Calculated properties

HSE run on K2LaReN4 (I-4) finished: theoretical direct gap Eg,dir = 3.181 eV
HSEsol+SOC run on Sr2BeP2 (Cmc21) (remark: doubtful) finished: theoretical direct gap Eg,dir = 1.232 eV
HSE03 run on SnGe2Si2 (C2/m) finished: theoretical direct gap Eg,dir = 0.677 eV
MS1 run on Cs3Au2Br (P4/mmm), (110) surface, 8.9 Å film finished: theoretical direct gap Eg,dir = 2.581 eV
HSE run on Fr2TlRhF6 (Fm-3m) finished: theoretical direct gap Eg,dir = 4.333 eV
GGA-PBEsol run on KZnP (P63/mmc), (11-20) surface, 8.1 Å film finished: theoretical direct gap Eg,dir = 1.429 eV
HISS run on BaCF (C2/m), (010) surface, 10.8 Å film finished: theoretical direct gap Eg,dir = 4.618 eV
HISS+SOC run on BeCdHgTe3 (Cm), (010) surface, 10.9 Å film finished: theoretical direct gap Eg,dir = 2.190 eV
GGA-PBEsol run on HgTl2SnI4 (C2/m), (010) surface, 7.0 Å film finished: theoretical direct gap Eg,dir = 1.332 eV
HSEsol run on HfS (hafnium monosulfide) (I41md), (100) surface, 11.8 Å film finished: theoretical direct gap Eg,dir = 0.316 eV
optB86b-vdW run on Pb3CdSSe3 (Imm2), nanosheet, 2 layers finished: theoretical direct gap Eg,dir = 1.036 eV
TASK run on CdI2 (cadmium iodide) (P-3m1) finished: theoretical direct gap Eg,dir = 3.646 eV; vs experiment: CdI2 (P63mc): smallest direct gap = 3.8 eV (at an unstated temperature, by optical reflectivity, on a single crystal)
GGA-PBEsol run on Sr2Ag2ZrS5 (C2/m) finished: theoretical direct gap Eg,dir = 0.524 eV
HISS+SOC run on In3Ga2P2Sb3 (R3m) (remark: doubtful: the k-points may have missed a band edge, or a crossing of bands) finished: theoretical direct gap Eg,dir = 0.162 eV
HISS run on Cs2Sb (Pnma), (100) surface, 16.0 Å film finished: theoretical direct gap Eg,dir = 0.359 eV
r²SCAN+rVV10 run on BiSF (P3m1), nanosheet, 3 layers finished: theoretical direct gap Eg,dir = 0.459 eV
GGA-PBEsol run on BaZn2Sb2 (Pnma), (010) surface, 9.0 Å film finished: theoretical direct gap Eg,dir = 0.735 eV
PBEsol+D3 run on Bi2Sb4SeTe8 (Cm) finished: theoretical direct gap Eg,dir = 0.314 eV
HISS run on K2AgVS4 (Fddd), (010) surface, 16.1 Å film finished: theoretical direct gap Eg,dir = 2.243 eV
HSE12 run on LiYPo2 (R-3m), (11-20) surface, 13.1 Å film finished: theoretical direct gap Eg,dir = 1.900 eV
r²SCAN run on BeCN2 (I-42d), (110) surface, 8.1 Å film finished: theoretical direct gap Eg,dir = 4.992 eV
HSE run on CoCl3 (R-3), sheet, 3 layers finished: theoretical direct gap Eg,dir = 3.429 eV
r²SCAN run on Sr4CaO5 (I4/m), (001) surface, 5.1 Å film finished: theoretical direct gap Eg,dir = 2.679 eV
HSEsol run on SnPS3 (R-3), nanosheet, 1 layer finished: theoretical direct gap Eg,dir = 2.654 eV